Simulation summary

MgZn3S4 (space group P3m1, trigonal), neutral S vacancy (site 8 of 8), 48 atoms per supercell
functional: PBEsol
computed largest energy gap near the Fermi level: 1.970 eV
computed HOMO-LUMO gap: 1.970 eV
observed: Zn0.75Mg0.25S (alloy, P63mc): band gap 3.95 eV (film, 300 K, optical transmission)

KCrSeTe (space group R3m, rhombohedral), neutral K vacancy, 28 atoms per supercell
functional: HSE06
remark: doubtful: the moment doesn't fit the electron count, so bands are partly filled on this k-mesh
computed largest energy gap near the Fermi level: 0.997 eV
computed HOMO-LUMO gap: 0.000 eV
total magnetization of the cell: 21 μ_B
maximum local spin moment: 3.330 μ_B

La2Cu7AgSi4 (space group Cm)
functional: PBEsol
average DOS within approximately ±0.4 eV of the Fermi level: 0.339 states/eV per atom
enthalpy of mixing ΔH_mix from the Cmmm end members LaAg4Si2 and LaCu4Si2: 3.034 meV atom⁻¹

delafossite ScCuO2 (space group R-3m, rhombohedral), Te on the Cu site, site fraction 1/7
functional: DD-PBE0
remark: doubtful: the run may have ended in a false, metastable or unconverged electronic or spin state
computed largest energy gap near the Fermi level: 2.209 eV
total magnetization of the cell: 0.250 μ_B
maximum local spin moment: 0.084 μ_B
observed: undoped ScCuO2 (3-layer polytype, R-3m): optical gap 3.88 eV (powder, UV-vis absorption spectra)

MgRh4Zn3 (space group R-3m, rhombohedral)
functional: PBEsol
computed bandgap: 0.00 eV

Mg2AgGeTe4 (space group I-42m, tetragonal), Si on the Ge site, site fraction 1/5
functional: MVS
average DOS within approximately ±0.4 eV of the Fermi level: 0.247 states/eV per atom

K3Ni2F7 (space group I4/mmm, tetragonal), O on the F site (site 3 of 3), site fraction 1/14
functional: r2SCAN
remark: not the ground state
a-axis length: 3.982 Å
c-axis length: 21.12 Å
mean distance between the dopant and its 2 nearest neighbours: 1.876 Å
volumetric strain based on volume per atom: -0.761 %

VTaCSe2 (space group P3m1), sheet, 2 layers
functional: rVV10
average DOS within approximately ±0.2 eV of the Fermi level: 0.244 states/eV per atom

Sr2Au4AlSn3 (space group P-4m2, tetragonal), neutral Au vacancy (site 2 of 3), 30 atoms per supercell, pure elements as reference
functional: WC
remark: doubtful: it includes the strain energy of another functional's geometry
ΔE_f: 0.95 eV

Mo2Co2Ni3Si8 (space group R3m)
functional: r2SCAN
average DOS within approximately ±0.4 eV of the Fermi level: 0.434 states/eV per atom

SrPd2Ga (space group P6_3/mmc, hexagonal), (10-10) facet, 7.5 Å slab
functional: HSEsol
computed bandgap: 0.00 eV

Y8Si5As (space group I-4, tetragonal), neutral As-on-Si antisite defect (site 1 of 2), 28 atoms per supercell, pure elements as reference
functional: HSE06
remark: doubtful: it includes the strain energy of another functional's geometry
ΔE_f: -1.39 eV

Au5SiSb (space group P4/mmm, tetragonal), neutral N at an interstitial site, 28 atoms per supercell
functional: r2SCAN
average DOS within approximately ±0.4 eV of the Fermi level: 0.283 states/eV per atom

SrCa4O5 (space group C2/m, monoclinic), P on the O site (next to 4 Ca and 2 Sr), site fraction 1/15
functional: AM05
computed largest energy gap near the Fermi level: 2.090 eV
computed HOMO-LUMO gap: 0.000 eV

Sr2Cu3Ga4Ge (space group P-4m2, tetragonal), Si on the Ga site (site 1 of 3), 6.25% Si doping
functional: r2SCAN
average DOS within approximately ±0.4 eV of the Fermi level: 0.355 states/eV per atom

LaAuO (space group R-3m)
functional: MACE-MPA-0 (machine-learned potential)
ΔH_f: -2.27 eV/atom

Ta4V2C3 (space group P3m1), neutral V vacancy (site 1 of 2), 36-atom cell
functional: PBEsol
average DOS within approximately ±0.4 eV of the Fermi level: 0.498 states/eV per atom

BaMnWO6 (space group P312, trigonal), (11-20) facet, 5.1 Å slab
functional: LDA+U
total magnetic moment per atom: 0.33 μ_B/atom

Cd2HgZn2Se5 (space group R3m, rhombohedral), (11-20) facet, 8.3 Å slab
functional: r2SCAN
computed bandgap: 1.66 eV

gamma-trititanium pentoxide, Bi on the Ti site (site 1 of 2), site fraction 1/12
functional: r2SCAN
energy of substitution: 5.93 eV

LaTaN2O (space group Pmc2_1, orthorhombic), (110) facet, 9.9 Å slab
functional: optB88-vdW
E_vac − E_VBM: 5.52 eV

Ti3InN (space group Cmmm, orthorhombic), S on the N site, site fraction 1/6
functional: WC
remark: doubtful: it includes the strain energy of another functional's geometry
energy of substitution: 2.20 eV

Co5CuAl6 (space group Cmmm), (010) surface, 18.2 Å film
functional: PBEsol
surface energy σ: 2.11 J m⁻²

AlInGa6Te6S2 (space group Cm)
functional: r²SCAN+D3(BJ)
direction-averaged hole mass m_h (harmonic mean): 0.313 m_0
enthalpy of mixing ΔH_mix from the P3m1 end members InGa3Te3S and AlGa3Te3S: -8.352 meV atom⁻¹

GaAl3PAs3 (space group P3m1, trigonal), neutral Ga vacancy, 32 atoms per supercell
functional: r2SCAN
remark: doubtful: the moment doesn't fit the electron count, so bands are partly filled on this k-mesh
total magnetization of the cell: 1.115 μ_B
maximum local spin moment: 0.279 μ_B

Hf2STe3 (space group C2/m, monoclinic), 2D slab, 2-layer
functional: rVV10
average DOS within approximately ±0.2 eV of the Fermi level: 0.202 states/eV per atom

CrFe4Rh (space group F-43m, cubic), neutral Cr-on-Fe antisite defect, 24 atoms per supercell, pure elements as reference
functional: PBEsol
remark: doubtful
ΔE_f: 0.24 eV

MgY3Pd2CuAl2 (space group Amm2, orthorhombic), (010) facet, 18.5 Å slab
functional: PBEsol
WF: 3.08 eV

Mg2Zr2Zn, (001)-oriented slab, ~10 Å thick, indexed on the ordered crystal's axes
functional: HISS+SOC
average DOS within approximately ±0.2 eV of the Fermi level: 0.546 states/eV per atom

In2GeS (space group I-42d), (110) surface, 4.2 Å film
functional: sX-LDA
CBM depth below vacuum: 3.78 eV

SrNi2Zn3 (space group P6/mmm, hexagonal), Pd on the Ni site, site fraction 1/12
functional: HSE06
average DOS within approximately ±0.4 eV of the Fermi level: 0.388 states/eV per atom

In4P3As (space group I2_12_12_1, orthorhombic)
functional: r2SCAN
a-axis length: 5.957 Å
unit-cell parameter b: 5.958 Å
c-axis length: 23.82 Å